Calculated properties

DFT-LDA predicts that Ga2AlBAs4 (P-42m) has a calculated widest gap near the Fermi level of 0.537 eV and a calculated gap between filled and empty levels of 0.537 eV.
HSE predicts that a neutral selenium antisite on the tellurium site (Se_Te) in rhombohedral AcKSeTe (R3m) (simulation box of 28 atoms) has a calculated widest gap near the Fermi level of 2.897 eV and a calculated gap between filled and empty levels of 2.897 eV.
HSE predicts that Ga substituting for Cd (site 2 of 3) in Cd3Zn2S5 (Cm) (1 in 9) has a calculated widest gap near the Fermi level of 1.980 eV and a calculated gap between filled and empty levels of 0.000 eV.
HSEsol predicts that substitutional rhodium on the scandium site (Rh_Sc) in cubic Sc₄C₃ (I4̄3d) (substituted fraction x = 1/16) has a calculated widest gap near the Fermi level of 0.826 eV and a calculated gap between filled and empty levels of 0.826 eV.
HISS predicts that a neutral silicon antisite on the tin site (Si_Sn) (next to 4 Si) in monoclinic Sn₂Ge₃Si₇ (Pm) (simulation box of 24 atoms) has a calculated widest gap near the Fermi level of 1.141 eV and a calculated gap between filled and empty levels of 1.141 eV.
HSE predicts that orthorhombic GaIn₅Sb₆ (Pmm2) has a calculated widest gap near the Fermi level of 0.332 eV and a calculated gap between filled and empty levels of 0.332 eV.
BEEF-vdW predicts that a neutral selenium-site vacancy (V_Se) (site 3 of 3) in trigonal Zn₅HgSe₃Te₃ (P3m1) (simulation box of 36 atoms) has a calculated widest gap near the Fermi level of 0.452 eV and a calculated gap between filled and empty levels of 0.452 eV.
HSE gives a neutral native arsenic interstitial (Asᵢ) in rhombohedral Sr₈BaAs₆ (R3̄) (simulation box of 30 atoms) a calculated widest gap near the Fermi level of 0.745 eV, a calculated gap between filled and empty levels of 0.141 eV, a net spin moment of the cell of 1 μB and a largest spin moment on one atom of 0.238 μB.
LC-ωPBE gives stannite copper zinc germanium selenide (I4̄2m) (remark: doubtful) a calculated widest gap near the Fermi level of 5.713 eV. As measured, Cu2ZnGeSe4 (I-4) has a band gap of 1.38 eV (powder, diffuse reflectance).
HSE gives neutral neon at an interstitial site (Neᵢ) in rhombohedral YK₃Cl₆ (R3̄) (simulation box of 30 atoms) (remark: doubtful: the cell, or its vacuum, may be too small for this result) a calculated widest gap near the Fermi level of 6.497 eV and a calculated gap between filled and empty levels of 6.497 eV.
r2SCANh predicts that La2CoPtO6 (P21/c) has a calculated widest gap near the Fermi level of 2.606 eV, a calculated gap between filled and empty levels of 2.606 eV and a largest spin moment on one atom of 2.620 μB. Experiment gives it an ordered moment of 2.8 μB (monoclinic double perovskite, for Co, 12 K, neutron powder diffraction).
DFT-LDA predicts that substitutional oxygen on the nitrogen site (O_N) (site 2 of 8) in rhombohedral InScN₂ (R3m) (substituted fraction x = 1/24) has a calculated widest gap near the Fermi level of 0.693 eV and a calculated gap between filled and empty levels of 0.000 eV.